DFT results

At the DFT (r2SCAN) level, hexagonal VSi$_{2}$ shows a DOS near E$_{F}$ (about ±0.2 eV) of 0.545 states/eV per atom.

At the rVV10 level, ordered PtSSe$_{0.5}$Te$_{0.5}$ [#6] shows a lowest zone-center optical phonon frequency (negative if imaginary) of 93.27 cm⁻¹.

At the MACE-MPA-0 (machine-learned potential) level, Sc$_{2}$PbSb [#166] shows a Hill-averaged shear modulus G$_{H}$ of 22.36 GPa, a Hill Young's modulus E$_{H}$ of 59.38 GPa, an elastic stiffness constant C$_{11}$ of 84.15 GPa, an elastic stiffness constant C$_{12}$ of 40.63 GPa, an elastic stiffness constant C$_{13}$ of 47.95 GPa and an elastic stiffness constant C$_{33}$ of 76.97 GPa.

Experimentally, unstrained Sr2GeSe4 (Ama2) has a band gap of 2.0 eV (optical). According to DFT (r2SCAN), Sr2GeSe4 [P21/m] (on the lattice of Sr2GeS4) has a computed direct band gap of 1.678 eV.

At the hybrid DFT (HSE06) level, TiTaGaC [#164] (+3% (0001) biaxial strain, out-of-plane dimension fixed) (remark: without LO-TO splitting) shows a highest-frequency Γ mode without LO–TO splitting of 662 cm⁻¹.

In experiments on unstrained CdGeP2 (I-42d), the band gap is 1.8 eV. At the DD-RSH-CAM level, chalcopyrite CdGeP2 [I-42d] (-1.5% uniaxial strain along [001], other dimensions held) shows a computed direct band gap of 1.739 eV.

According to rVV10, ordered PtS$_{0.6}$SeTe$_{0.4}$ [#156] (ε$_{biax}$ = -2% in the (0001) plane) has a lowest zone-center optical phonon frequency (negative if imaginary) of 12.06 cm⁻¹.

At the DFT-LDA level, Sc$_{3}$Ag$_{2}$Ir [#164] shows a polycrystalline longitudinal sound velocity of 4.589 km/s, a speed of sound (shear waves, polycrystal) of 2.136 km/s and a Debye temperature (elastic) of 275.8 K.

According to DFT (r2SCAN), Cs$_{2}$TiF$_{6}$ [#164] has a lowest zone-center optical phonon frequency (negative if imaginary) of 58.50 cm⁻¹, an average κ$_{L}$ at 300 K of 0.978 W/m·K, a κ$_{L}$ perpendicular to c at 300 K of 1.080 W/m·K, a c-axis lattice thermal conductivity at 300 K of 0.772 W/m·K and a mean κ$_{lat}$ of the monoisotopic crystal at T = 300 K of 0.979 W/m·K.

According to hybrid DFT (HSE06), Li2Cd2BrCl5 [P1] has a cell volume per atom of 22.7 Å³/atom.

According to GLLB-SC, SiSSe [#24] has a computed direct band gap of 4.411 eV.

According to hybrid DFT (HSE06), In$_{2}$S$_{2}$Se [#71] has a lowest zone-center optical phonon frequency (negative if imaginary) of -43.33 cm⁻¹.